First-principles data

rVV10 run on monoclinic AlGa2YN4 (Pm, No. 6) finished: calculated smallest direct gap = 1.607 eV
MACE-MPA-0 (machine-learned potential) run on rhombohedral zirconium silicate (R-3m, No. 166) finished: mean atomic volume = 9.7 Å3/atom; vs experiment: ZrSiO4 (I41/amd): volume = 10.94 Å³/atom (diffraction)
PBE run on tin disulfide, atomically thin sheet, on the lattice of WS2 finished: electron work function = 5.28 eV
PBE run on Zn2SeTe (P3m1) finished: mean atomic volume = 26.6 Å3/atom
PBE run on tetragonal FeSrNSe2 (P4/mmm, No. 123) finished: magnetization M = 0.26 μB per atom
PBEsol run on orthorhombic NbSe2F (Amm2, No. 38) finished: lattice parameter a = 4.112 Å, b-axis lattice constant = 9.919 Å, c-axis length = 10.44 Å, calculated density = 4.210 g/cm^3, mean distance to the closest neighbouring atom = 2.234 Å, minimum nearest-neighbour distance for Nb = 1.881 Å
WC run on fluorite TiO2 (Fm-3m) finished: mean atomic volume = 9.2 Å3/atom; vs experiment: TiO2 (P42/mnm): volume = 10.39 Å³/atom (300 K, diffraction)
PBE run on rhombohedral Nb2WV2C5 (R-3m, No. 166) (remark: doubtful: it includes the strain energy of another functional's geometry) finished: enthalpy of formation = -0.37 eV/atom
r2SCAN run on trigonal ordered Sn0.375Ge0.375Si0.25 (P3m1, No. 156) (remark: doubtful: it includes the strain energy of another functional's geometry) finished: enthalpy of formation = 0.10 eV/atom
PBE run on orthorhombic ordered CsPbCl1.5I1.5 (Pmm2, No. 25), at 1 GPa finished: lattice parameter a = 5.931 Å, b-axis lattice constant = 8.404 Å, c-axis length = 8.575 Å, calculated density = 4.536 g/cm^3, mean distance to the closest neighbouring atom = 3.091 Å, minimum first-shell distance around I = 3.051 Å
PBEsol run on monoclinic ZrLu (Cm, No. 8) finished: mean atomic volume = 24.6 Å3/atom
PET-OMAD-S (machine-learned potential) run on tetragonal PbSn3Ga4 (I-42m, No. 121) finished: mean atomic volume = 23.3 Å3/atom